First-principles data

Within r2SCANh, trigonal Cu3TlSe2 in P-3m1 is found to have a theoretical minimum vertical gap between the valence and conduction bands of 1.58 eV and a theoretical density of 6.01 g/cm³.
orthorhombic TiLu2O5 in Pnma was studied in hybrid DFT (HSE06), where its theoretical minimum vertical gap between the valence and conduction bands equals 5.35 eV, its theoretical density equals 7.72 g/cm³ and its decomposition energy ΔEd (compound minus competing phases) equals -9 meV/atom.
Sr2NH in R-3m was studied in DFT (r2SCAN), where its theoretical minimum vertical gap between the valence and conduction bands equals 2.11 eV.
Within hybrid DFT (HSE06), trigonal ordered Cs0.5Li1.5ZnSe2 in P-3m1 is found to have a theoretical minimum vertical gap between the valence and conduction bands of 2.20 eV.
zinc-blende MgTe was studied in hybrid DFT (HSE06), where its theoretical minimum vertical gap between the valence and conduction bands equals 3.27 eV. Experimentally, it has a band gap of 3.4 eV (zincblende, direct, low temperature).
double perovskite WCaSr2O6 in P21/c was studied in hybrid DFT (HSE06), where its theoretical minimum vertical gap between the valence and conduction bands equals 4.70 eV. Measurements on WCaSr2O6 (P21/c) find a band gap of 3.51 eV (double perovskite, powder, optical gap quoted from earlier work).
Within r2SCAN+rVV10, Tl2Au3Se2Br in C2/m is found to have a theoretical minimum vertical gap between the valence and conduction bands of 1.90 eV.
orthorhombic Cr2SiO4 in Fddd was studied in hybrid DFT (HSE06), where its theoretical minimum vertical gap between the valence and conduction bands equals 3.98 eV, its theoretical density equals 4.16 g/cm³ and its decomposition energy ΔEd (compound minus competing phases) equals 49 meV/atom.
Within hybrid DFT (HSE06), orthorhombic TaAgK2S4 in Fddd is found to have a theoretical minimum vertical gap between the valence and conduction bands of 3.41 eV.
trigonal TlKSeO3 in P-3 was studied in hybrid DFT (HSE06), where its theoretical minimum vertical gap between the valence and conduction bands equals 3.48 eV.
trigonal CeLi2F6 in P-31m was studied in hybrid DFT (HSE06), where its theoretical minimum vertical gap between the valence and conduction bands equals 5.13 eV.
Within r2SCAN+U, CsNiAuF6 in I-4m2 is found to have a theoretical minimum vertical gap between the valence and conduction bands of 1.32 eV.
Within hybrid DFT (HSE06), tetragonal Sn4CdK2 in I-42m is found to have a theoretical minimum vertical gap between the valence and conduction bands of 1.08 eV.
orthorhombic HfCrLiO4 in Imma was studied in hybrid DFT (HSE06), where its theoretical minimum vertical gap between the valence and conduction bands equals 4.85 eV.
Within DFT (r2SCAN), ZnFeO3 in P-1 is found to have a theoretical minimum vertical gap between the valence and conduction bands of 1.15 eV.
monoclinic BiRbO2 in C2/c was studied in r2SCAN+U, where its theoretical minimum vertical gap between the valence and conduction bands equals 2.44 eV.